Cu2BrCl in Cm by PET-OMAD-S (machine-learned potential) => volume 20.1 Å3/atom
K3GaCl6 in Fm-3m by PBEsol => volume 28.6 Å3/atom
zinc tin diphosphide in Fdd2 by r²SCAN => volume 22.6 Å3/atom
InGa$_2$Al$_3$As$_2$P$_4$ in Cm by r²SCAN => volume 22.1 Å3/atom
Mg3As2 in Pn-3m by SCAN => volume 23.2 Å3/atom [experiment: volume 22.70 Å³/atom (diffraction)]
InMo in Pm-3m by optB88-vdW => volume 18.5 Å3/atom
ordered Mg$_{0.25}$Cd$_{0.5}$Zn$_{0.25}$S in Amm2 by PBEsol => volume 23.9 Å3/atom
Cs6KRbBr4I4 in C2/m by PBEsol+D3(BJ) => volume 45.5 Å3/atom
cubic boron monoarsenide in F-43m by PBE+D3 => volume 13.8 Å3/atom [experiment: volume 13.63 Å³/atom (diffraction)]
Ca2CdC3N6 in C2/m by PBEsol => volume 13.9 Å3/atom
scandium zirconate in R-3 by rigid-ion Morse (force field) => volume 12.1 Å3/atom
gallium monophosphide in R-3m by PBE => volume 21.0 Å3/atom [experiment: GaP (F-43m): volume 20.24 Å³/atom (diffraction)]
MgCaO$_2$ in R-3m by rigid-ion Morse (force field) => volume 11.5 Å3/atom
SnPtS2Se2 in P2/m by r²SCAN+D3(BJ) => volume 22.5 Å3/atom
SnZnSe2 in R3m by PET-OMat-S+D3(BJ) (machine-learned potential) => volume 26.9 Å3/atom
TaVO5 in P21/m by PBEsol => volume 12.8 Å3/atom [experiment: TaVO5 (Pnma): volume 16.19 Å³/atom (diffraction)]